DFT results

compound; space group; case; experimental value; functional; remark; result
monoclinic YO₂ (yttrium oxide); C2/m; -; -; HSE06+BSE; -; "binding energy of the first direct exciton 1.886 eV; optical gap (lowest bright exciton) 3.960 eV; refractive index at λ = 589 nm from the Bethe–Salpeter equation 2.017"
cubic Cs₂KYCl₆ (cesium potassium yttrium chloride); Fm3̄m; lattice parameters set to Cs₂KScCl₆ values; -; RS-DDH; -; calculated electronic band gap 8.5 eV
GaAl3As3P; R3m; -; -; r2SCAN-L; -; E_f -0.6 eV atom⁻¹
rhombohedral Zn₅S₂Te₃; R3m; -; -; LDA; -; calculated electronic band gap 0.4 eV
tetragonal Zr-Ag-Al compound Zr₂AgAl₂; P4/mbm; -; -; AM05; -; electronic density of states near the Fermi level (within about 0.2 eV) 0.455 states/eV per atom
trigonal Ti₃STe₅; P3m1; -; -; r2SCAN+rVV10; -; lowest zone-centre optic mode frequency (negative when imaginary) 20.69 cm^-1
Hf2H4SeS3; Cm; -; -; r2SCAN+D3(BJ)-ATM; -; average volume per atom 20 Å^3/atom
monoclinic Sc₃Se₂S₂; C2/m; -; -; GGA-PBEsol; -; E_f -1.9 eV atom⁻¹
SnS2; I4/mcm; -; -; GGA-PBEsol; -; electronic density of states near the Fermi level (within about 0.4 eV) 0.085 states/eV per atom
tetragonal Nb-Au compound Nb₃Au₂; I4/mmm; -; volume = 17.34 Å³/atom (diffraction); mBEEF; -; average volume per atom 17 Å^3/atom
cubic Cu-In compound Cu₇In; Fm3̄m; -; -; r²SCAN; -; "density 9.154 g/cc; average nearest-neighbor distance 2.618 Å; cell parameter a 7.405 Å; average Cu-site bond length (12 nearest neighbors) 2.618 Å"
triclinic Lu₄Se₅S; P1̄; -; -; GGA-PBEsol; -; lowest zone-centre optic mode frequency (negative when imaginary) 63.02 cm^-1
CuAuSn; I4/mmm; -; -; LDA; -; average volume per atom 17 Å^3/atom
monoclinic Cs₂Ag₂ThS₄ (cesium silver thorium sulfide); C2/m; -; -; r²SCAN; -; E_f -1.4 eV atom⁻¹
Cs2AuI; Cmcm; -; -; GGA-PBEsol; -; E_f -0.9 eV atom⁻¹
rhombohedral Zn₅S₃SeTe; R3m; -; -; r²SCAN; -; calculated electronic band gap 0.7 eV
HfRh2Zn; Fm-3m; on the lattice of HfAu2Zn; -; GGA-PBEsol; -; calculated electronic band gap 0.0 eV
monoclinic Ag₂Ga₂SeTe₃; C2; -; -; HSEsol; -; calculated electronic band gap 1.2 eV
tetragonal K₂Ba₂BiSb (potassium barium bismuth antimonide); P4̄m2; -; -; PBE0; -; calculated lowest direct bandgap 2.071 eV
rhombohedral Ba₂LaNbO₆ (barium lanthanum niobium oxide); R3̄; (0001)-plane biaxial strain: +0.8%; -; HSE06; -; calculated electronic band gap 4.6 eV
tetragonal Au-Pd compound AuPd₃; I4/mmm; lattice parameters set to AuCu₃ values; -; GGA-PBEsol; -; ρ(300 K) 5 μΩ cm
monoclinic Cu₂HfSe₃ (copper hafnium selenide); P2₁/m; lattice parameters set to Cu₂HfS₃ values; -; r²SCAN; -; calculated electronic band gap 0.3 eV
trigonal TaPt₂SSe₅; P3m1; -; -; r2SCAN+D3(BJ); without LO-TO splitting; top zone-centre optical mode 327 cm^-1
ZrTiTe4; P2/m; +2.4% biaxial strain in the (100) plane, other dimensions held; -; HSE06+D3(BJ); without LO-TO splitting; top zone-centre optical mode 270 cm^-1